PBE+D3(BJ) predicts that MoSe3TeW (space group P3m1) (at a pressure of 3 GPa) has a volume per atom of 19.8 Å^3/atom.

PBE predicts that NbO5Ta (space group I4mm) (at a pressure of 8 GPa) has an electron effective mass m* of 0.39 m_0.

PBE+U gives B8Gd5Si2 (space group P4/mbm) a net spin moment of 2.39 μB/atom.

PBE+D3(BJ) gives GaInSe2 (space group P-6m2) (biaxially strained by +1.6% in the (0001) plane, cell otherwise fixed) (remark: doubtful: the gap is so narrow that the bands may be inverted) an electron effective mass m* of 0.06 m_0.

PBEsol predicts that ZnIn2Se4 (space group Aem2) has a volume per atom of 26.3 Å^3/atom. When ZnIn2Se4 (I-4) is measured, the volume is 26.60 Å³/atom (diffraction).

SevenNet-l3i5 (machine-learned potential) predicts that GeSSr3 (space group P3m1) (+1% (0001) biaxial strain) has a volume per atom of 34.7 Å^3/atom.

HSE06@PBE predicts that Al2GaLuO6 (space group R3) has a theoretical energy band gap of 5.92 eV.

PET-OMat-S (machine-learned potential) gives AlNbO4 (space group P-421m) a volume per atom of 11.1 Å^3/atom.

PBE predicts that H4Li3Na (space group Pmmm) (+0.75% (100) biaxial strain) has an a-axis length of 2.975 angstrom, a b lattice parameter of 4.304 angstrom, a c of 6.097 angstrom, a calculated density of 1.018 g/cm3, a mean NN distance of 2.061 angstrom and a shortest bond length from Li to its first coordination sphere of 2.003 angstrom.

r2SCAN+D4 predicts that MgO2Zn (space group Cm) (remark: doubtful: it includes the strain energy of another functional's geometry) has a formation energy of -2.33 eV/atom.

r2SCAN gives SnPtS2Se2 (space group P2/m) a hole effective mass m_h* harmonically averaged over directions of 0.335 m_0.

PBE predicts that Hf2RuNi (space group Cmmm) (remark: doubtful) has a configurational energy (P4/mmm ordering taken as zero) of 4.002 meV/atom.

HSE03 gives a sheet of C2CoN2S2 a net spin moment of 0.14 μB/atom.

PBE gives Zr2Nb3N5 (space group R-3m) a formation energy of -1.30 eV/atom.

PBE predicts that Zn5SSe3Te (space group Imm2) (-0.8% biaxial strain in the (001) plane) (remark: doubtful) has a low-frequency dielectric constant of 10.9.

r2SCAN predicts that O9Pb3SnZr2 (space group P4/mmm) (at a pressure of 4 GPa) (remark: doubtful) has a hole effective mass m_h* harmonically averaged over directions of 1.669 m_0.